{"formula": "CaInCl₃", "sg": "Cmcm, #63", "case": "neutral hydrogen interstitial (Hᵢ), 30-atom simulation cell", "xc": "BEEF-vdW", "calculated widest gap near the Fermi level [eV]": 1.795, "calculated gap between filled and empty levels [eV]": 0.405}
{"formula": "MgCd3Te4", "sg": "P-43m", "case": "S substituting for Te, 1 in 16", "xc": "HSE06", "calculated widest gap near the Fermi level [eV]": 1.945, "calculated gap between filled and empty levels [eV]": 1.945}
{"formula": "LuWO₄Cl", "sg": "P1̄, #2", "case": "iodine on the chlorine site (I_Cl), 1/4 substitution", "xc": "PBEsol", "calculated widest gap near the Fermi level [eV]": 2.505, "calculated gap between filled and empty levels [eV]": 2.505}
{"formula": "M-type lutetium tantalate", "case": "rhenium on the lutetium site (Re_Lu), 12.5% Re doping", "xc": "PBEsol", "calculated widest gap near the Fermi level [eV]": 2.349, "calculated gap between filled and empty levels [eV]": 0.143}
{"formula": "Ge₅Si", "sg": "P6̄m2, #187", "case": "gallium on the silicon site (Ga_Si), 1/8 substitution", "xc": "HSE06", "calculated widest gap near the Fermi level [eV]": 0.429, "calculated gap between filled and empty levels [eV]": 0.000}
{"formula": "Y₃Sc₅N₈", "sg": "C2/m, #12", "case": "carbon on the nitrogen site (C_N) (site 1 of 4), 1/16 substitution", "xc": "HSE06", "calculated widest gap near the Fermi level [eV]": 0.537, "calculated gap between filled and empty levels [eV]": 0.000}
{"formula": "InScO3", "sg": "R3m", "case": "neutral Sc vacancy, 35-atom cell", "xc": "r²SCAN", "calculated widest gap near the Fermi level [eV]": 1.630, "calculated gap between filled and empty levels [eV]": 0.000}
{"formula": "HfZrTiPdNi₃As₄", "sg": "P1, #1", "case": "neutral vacant nickel site (Va_Ni) (4-fold site), 33-atom simulation cell", "xc": "r2SCAN0", "calculated widest gap near the Fermi level [eV]": 0.258, "calculated gap between filled and empty levels [eV]": 0.258}
{"formula": "YZnPS", "case": "neutral phosphorus-on-sulfur antisite defect (P_S) in a sheet, 32-atom simulation cell", "xc": "HSE06", "calculated widest gap near the Fermi level [eV]": 0.817, "calculated gap between filled and empty levels [eV]": 0.694, "net spin moment of the cell [μB]": 1}
{"formula": "MoTe2", "case": "sheet", "xc": "HSE12+SOC", "calculated widest gap near the Fermi level [eV]": 1.576, "calculated gap between filled and empty levels [eV]": 1.576}
{"formula": "ScInN₂", "sg": "P3m1, #156", "xc": "GW (G0W0@HSE06)", "calculated widest gap near the Fermi level [eV]": 2.270, "calculated gap between filled and empty levels [eV]": 2.270}
{"formula": "Ga₄Se₃Te₃", "sg": "Cm, #8", "case": "neutral selenium-on-tellurium antisite defect (Se_Te) (site 2 of 3), 30-atom simulation cell", "xc": "r2SCAN0", "calculated widest gap near the Fermi level [eV]": 2.474, "calculated gap between filled and empty levels [eV]": 2.474}
{"formula": "potassium plumbate (K₂PbO₃)", "sg": "Cmc2₁, #36", "xc": "r2SCAN+rVV10", "calculated widest gap near the Fermi level [eV]": 1.896, "calculated gap between filled and empty levels [eV]": 1.896}
{"formula": "K2NiF6", "sg": "Fm-3m", "xc": "LDA", "calculated widest gap near the Fermi level [eV]": 1.757, "calculated gap between filled and empty levels [eV]": 1.757}
{"formula": "ilmenite-type LiNbO3", "sg": "R-3", "case": "Al substituting for Li, 1 in 8", "experiment": "LiNbO3 (R3c): optical gap 3.9 eV (single crystal, 298 K, approximate, absorption edge near 320 nm, undoped, unreduced)", "xc": "B3LYP", "calculated widest gap near the Fermi level [eV]": 4.028, "net spin moment of the cell [μB]": 2, "largest spin moment on one atom [μB]": 0.274}
{"formula": "thortveitite (Sc2Si2O7)", "sg": "C2/m", "case": "Ta substituting for Sc, 1 in 6", "xc": "RS-DDH", "calculated widest gap near the Fermi level [eV]": 4.557, "calculated gap between filled and empty levels [eV]": 2.575, "net spin moment of the cell [μB]": 2, "largest spin moment on one atom [μB]": 1.030}
{"formula": "AgAlSnSe₄", "sg": "I4̄, #82", "experiment": "AgAlSnSe4 (tetragonal): band gap 1.85 eV", "xc": "HSE06", "calculated widest gap near the Fermi level [eV]": 2.156, "calculated gap between filled and empty levels [eV]": 2.156}
{"formula": "In3AlP2As2", "sg": "Cmm2", "case": "Sn substituting for As, 1 in 8", "xc": "r²SCAN", "calculated widest gap near the Fermi level [eV]": 0.662, "calculated gap between filled and empty levels [eV]": 0.000}
{"formula": "CdHg₂ZnTe₄", "sg": "P4̄2m, #111", "case": "gallium on the zinc site (Ga_Zn), 1/4 substitution", "xc": "SOGGA11", "calculated widest gap near the Fermi level [eV]": 0.616, "calculated gap between filled and empty levels [eV]": 0.000}
{"formula": "copper(I) tetrabromoaluminate (CuAlBr₄)", "sg": "P4̄2c, #112", "experiment": "optical gap 4.39 eV (powder, diffuse reflectance onset)", "xc": "LAK", "calculated widest gap near the Fermi level [eV]": 2.814, "calculated gap between filled and empty levels [eV]": 2.814}
{"formula": "magnesium oxalate (MgC₂O₄)", "sg": "P2₁/c, #14", "case": "neutral copper interstitial (Cuᵢ), 28-atom simulation cell", "xc": "AM05", "calculated widest gap near the Fermi level [eV]": 1.663, "calculated gap between filled and empty levels [eV]": 0.000}
{"formula": "Ba2GeP2", "sg": "P21/c", "case": "In substituting for Ge, 1 in 8", "xc": "r²SCAN", "remark": "doubtful", "calculated widest gap near the Fermi level [eV]": 0.340}
{"formula": "zinc telluride (ZnTe)", "sg": "F4̄3m, #216", "experiment": "band gap 2.25 eV (cubic, 300 K)", "xc": "r²SCAN", "calculated widest gap near the Fermi level [eV]": 1.789, "calculated gap between filled and empty levels [eV]": 1.789}
{"formula": "Al6P5As", "sg": "C222", "case": "Ge substituting for Al (next to 4 P), 4.17% Ge", "xc": "HSEsol", "calculated widest gap near the Fermi level [eV]": 1.947, "calculated gap between filled and empty levels [eV]": 0.000}